Computed values

Ba2TiSnO6 in P4/mmm, -0.75% biaxial strain in the (110) plane | PET-MAD-S 1.6+D3(BJ) (machine-learned potential) | volume: 13 Å³ per atom
Zn3Pt4Ge3 in P2/m, No. 10 | PET-OMAD-S (machine-learned potential) | formation energy: -0.4 eV per atom
SnAlLi5Ag in R3m, No. 160, uniaxial strain ε = -1.6% along [0001] | GGA-PBEsol | mean transverse strain: 0.167 %
ZrHfN in Cmmm, No. 65 | vdW-DF-cx | density of states within about 0.2 eV of the Fermi level: 0.469 states/eV per atom
MnCu2GeO4 in Pc, No. 7 | PBE+U | formation energy: -1.5 eV per atom
CdMgTe2 in I-42d, No. 122 | SevenNet-l3i5+D3(BJ) (machine-learned potential) | formation energy: -0.6 eV per atom
NbSeTe in P-6m2, No. 187 | DFT-LDA (remark: doubtful: it includes the strain energy of another functional's geometry) | formation energy: -0.6 eV per atom
wurtzite AlSb in P63mc, -4.5% biaxial strain in the (0001) plane, other dimensions held | GGA-PBEsol | static dielectric constant: 12; vs observed: unstrained AlSb (zincblende, F-43m): static permittivity = 11
Ga3InSe4 in P3m1, No. 156 | PBE+D3(BJ) | bulk modulus: 30 GPa
Zn3CdO4 in Amm2, No. 38 | GGA-PBEsol | formation energy: -1.3 eV per atom
Zr3HfO8 in Pmmm, No. 47 | optB86b-vdW | electron effective mass: 0.85 electron masses
WNbSi4 in Amm2, No. 38, under biaxial strain of +2.25% in the (010) plane | GGA-PBE | lattice constant a: 4.231 Å | lattice constant b: 3.218 Å | lattice constant c: 13.05 Å | density: 7.275 g/cm³ | mean distance to the nearest neighbour: 2.652 Å | shortest distance from Nb to its first shell of neighbours: 2.707 Å
CuGaBr4 in C2/m, +0.5% uniaxial strain along [010] | PBE+D3(BJ) | energy relative to the unstrained cell: 0.209 meV/atom
CuLi2O2 in Immm, No. 71 | rSCAN | magnetic moment: 0.2 μB per atom; vs observed: saturation moment per atom = 0.198 μB (single crystal, in a saturating field, 1.45 K, pulsed-field magnetization to 60 T)
GaPd2Sb in Pmn2_1, No. 31 | PET-MAD-S 1.6 (machine-learned potential) | lowest optical phonon at the zone centre (negative if imaginary): 72.93 cm⁻¹
V4S7Se in R3m, No. 160 | DFT-LDA | magnetic moment: 0.2 μB per atom